Simulation summary

Q: What does r²SCAN give for CaMgCu in No. 107?
A: The resistivity from phonons at 300 K (in the basal plane) is 14.49 μΩ cm, the resistivity from phonons at 300 K (along c) is 17.32 μΩ cm, the electron-phonon coupling constant λ is 0.337 and the electrons' mean free path at 300 K is 9.521 nm.

Task: estimate the GGA-PBEsol result for Ti2ZrVGe2 in No. 115 (-1.5% (001) biaxial strain, out-of-plane dimension fixed).
Answer: lowest optical phonon at the zone centre (negative if imaginary) 111.5 cm⁻¹

Task: estimate the HSE result for Ca2PdCu in Fm-3m.
Answer: volume 22.8 Å³ per atom

Q: What does HSE give for Ga4SiGe3Te4 in No. 8 (remark: doubtful: it includes the strain energy of another functional's geometry)?
A: The energy of mixing from GaGeTe and GaSiTe in the R-3m structure is 0.929 meV/atom.

Q: What does SevenNet-l3i5 (machine-learned potential) give for Cs3KAuI2Cl in No. 6?
A: The bulk modulus is 9 GPa.

Q: What does HSE give for SrPbMgO2ICl in Cm?
A: The density is 5.126 g/cm³, the mean distance to the nearest neighbour is 2.347 Å, the lattice constant a is 12.05 Å, the lattice constant b is 3.989 Å, the lattice constant c is 7.981 Å and the β of the conventional cell is 119.9 °.

Task: estimate the HSEsol result for SnB2TiS6 in No. 148 ((0001) plane strained biaxially by +0.5%).
Answer: calculated band gap 0.81 eV

Q: What does GGA-PBEsol give for trigonal BaSi2 in P-3m1 (-2.4% uniaxial strain along [0001])?
A: The lowest optical phonon at the zone centre (negative if imaginary) is 149.4 cm⁻¹.

Q: What does HSE give for Nb4VCrC2N4 in No. 8 ((100) plane strained biaxially by -1.5%)?
A: The calculated band gap is 0.00 eV.

Q: What does HSE give for WAlO4 in C2/m (-2% biaxial strain in the (001) plane)?
A: The calculated band gap is 2.33 eV.

Task: estimate the GGA-PBEsol result for Sr3Bi2O4Te2 in No. 166 (remark: doubtful: it includes the strain energy of another functional's geometry).
Answer: energy of formation -1.67 eV per atom

Q: What does GW (G0W0@HSE06) give for Ba3Sc2Cu2O5S2 in No. 139 (under uniaxial strain of -0.75% in the [001] direction)?
A: The calculated smallest direct gap is 3.274 eV.
In the lab, unstrained Ba3Sc2Cu2O5S2 (I4/mmm) shows a band gap of 3.24 eV (powder, diffuse reflectance).

Task: estimate the N12-SX result for TiSi in Cmcm.
Answer: density of states within about 0.2 eV of the Fermi level 0.230 states/eV per atom and mean Fermi velocity 4.446 10⁵ m/s

Q: What does TASK give for Ag2GaBSSe3 in No. 1?
A: The calculated band gap is 2.22 eV.

Task: estimate the r²SCAN result for CoIr3Sb4S4 in No. 146.
Answer: hole mass (harmonic mean over directions) 0.493 m_e

Q: What does r²SCAN give for K2MgH3F in No. 71?
A: The longest distance from F to its first shell of neighbours is 2.029 Å.

Task: estimate the HSE result for BaAgSn3 in No. 107.
Answer: density of states within about 0.2 eV of the Fermi level 0.232 states/eV per atom

Q: What does HSEsol give for NbC in No. 63?
A: The lowest optical phonon at the zone centre (negative if imaginary) is 204.7 cm⁻¹.

Task: estimate the GGA-PBEsol result for CsAlTe2 in C2/c.
Answer: volume 39.5 Å³ per atom

Q: What does MACE-MPA-0 (machine-learned potential) give for Ba2PtCuN in P4/mmm (remark: without LO-TO splitting)?
A: The top optical phonon is 707 cm⁻¹.

Q: What does SevenNet-0 (machine-learned potential) give for MgGa2S4 in No. 63?
A: The bulk modulus is 76 GPa.

Q: What does GGA-PBEsol give for Ni3Ge in No. 194 (under uniaxial strain of -1.2% in the [1-100] direction)?
A: The density of states within about 0.2 eV of the Fermi level is 0.692 states/eV per atom, the energy relative to the unstrained cell is 1.291 meV/atom and the uniaxial stress, positive in tension is -3.057 GPa.

Task: estimate the HSE03 result for BaSrPtGa in No. 160 (pressurized to 2 GPa).
Answer: calculated band gap 0.00 eV

Q: What does BLYP+D3 give for alpha-O (pressurized to 4.5 GPa)?
A: The volume is 13.1 Å³ per atom.